DFT results

2H-molybdenum(IV) telluride in P63/mmc | r2SCAN+rVV10 | volume 25.8 Å³ per atom; vs experimental value: volume = 24.96 Å³/atom (diffraction)
trigonal Ti3O in P-31c, (11-23) facet | r²SCAN | surface energy 2.13 J/m²
triclinic CuMo3Te4 in P-1 | r2SCAN+rVV10 | bulk modulus 69 GPa
orthorhombic SrNdGaO4 in Pna21 | r2SCAN, over all directions | electron effective mass 0.66 electron masses
tetragonal Ni8Pt in I4/mmm | r²SCAN | magnetic moment 0.73 μB per atom
Pt4Sn5 in P63/mmc | r²SCAN | volume 21.1 Å³ per atom
orthorhombic BaPtSn2 in Cmcm | r²SCAN | formation energy -0.82 eV per atom
orthorhombic LaPtIn2 in Cmcm, (170) facet | r²SCAN | surface energy 0.94 J/m²
monoclinic RbMgBO3 in P21/c | HSE06 | theoretical least direct gap 5.86 eV
cubic Ba3SrHf4O12 in Im-3m | r²SCAN | magnetic moment 0.00 μB per atom
rhombohedral Ge2OS in R-3 | HSE06 | theoretical least direct gap 1.09 eV | theoretical band gap with spin-orbit coupling 1.02 eV | density 3.38 g/cm³ | energy above competing phases 184 meV/atom
tetragonal NaMg4Ta4WRu2 in P4/mmm | r²SCAN | bulk modulus 74 GPa
rhombohedral Ir7Si4 in R-3m, slab: large | r²SCAN | adsorption energy of H2O less that of NH3 by r2SCAN 0.68 eV
BaLa9Ge2S8 in R-3m | r²SCAN | density 5.44 g/cm³ | energy above competing phases 10 meV/atom | cohesive energy 5.61 eV/atom | states at Fermi level 0.45 per eV per atom
tetragonal Y4Ge2N in I4/mmm | r²SCAN | volume 22.8 Å³ per atom
cubic PtIn in P213, (201) facet | r²SCAN | work function 4.43 eV
monoclinic Mg4RuBr4Cl6 in C2/m | r2SCAN+rVV10 | formation energy -1.72 eV per atom
monoclinic BeSi4O9 in C2 | HSE06 | least vertical distance from the electrons' band to the next, near its edge, in HSE06, up to 5 eV 1.46 eV
cubic FeRuRhGe in F-43m, (110) facet | r²SCAN | work function 4.71 eV
tetragonal Cs2Ca2BiSb in P4mm, start: r²SCAN | G0W0 from r2SCAN | least direct gap by G0W0 from r2SCAN 2.53 eV | excess of the least direct gap over the band gap by G0W0 from r2SCAN 0.09 eV
MgRe2N4 in Pnnm | r²SCAN | volume 10.7 Å³ per atom
trigonal NaFe12Sb6 in P-31m | r²SCAN | density 7.25 g/cm³ | energy above competing phases 52 meV/atom | cohesive energy 3.80 eV/atom | states at Fermi level 0.57 per eV per atom
Na2GeSe3 in P21/c | r2SCAN+rVV10 | density 3.80 g/cm³ | energy above competing phases -7 meV/atom | cohesive energy 3.30 eV/atom; vs experimental value: Na2GeSe3 (monoclinic, second modification): density = 3.76 g/cm³ (directly measured)
monoclinic Ca7Al4Ge6 in C2/m | r²SCAN | volume 24.3 Å³ per atom